cubic PbCd$_{3}$F$_{8}$ (Pm$\bar{3}$m)
functional: PBE
atomic volume: 14.7 A^3/atom

rhombohedral Re$_{2}$W$_{3}$ (R$\bar{3}$m)
functional: r2SCAN
atomic volume: 15.5 A^3/atom

tetragonal HfWSi (I4mm)
functional: r2SCAN
atomic volume: 16.7 A^3/atom

hexagonal tricesium antimonide (P6$_{3}$/mmc)
functional: PBEsol
atomic volume: 53.0 A^3/atom

α-dilithium oxide
functional: LDA
atomic volume: 7.7 A^3/atom
measured: volume 8.23 Å³/atom (diffraction)

CaAl2Si2-type Cd$_{2}$BaAs$_{2}$ (P$\bar{3}$m1)
functional: PBEsol
atomic volume: 26.8 A^3/atom

trigonal WTiN (P3m1)
functional: PBE
atomic volume: 12.3 A^3/atom

cubic AlLiSi (F$\bar{4}$3m)
functional: PET-OMat-S (machine-learned potential)
atomic volume: 17.4 A^3/atom
measured: volume 17.38 Å³/atom (diffraction)